Computed values

CdTe [P6422], +1% axial strain in the [0001] direction by PBE -> average volume per atom 32.9 Å^3/atom; vs observed: unstrained CdTe (F-43m): volume = 34.01 Å³/atom (diffraction)
cubic LaAlO3 [Pm-3m] by r2SCAN -> average volume per atom 10.8 Å^3/atom; vs observed: volume = 11.11 Å³/atom (diffraction)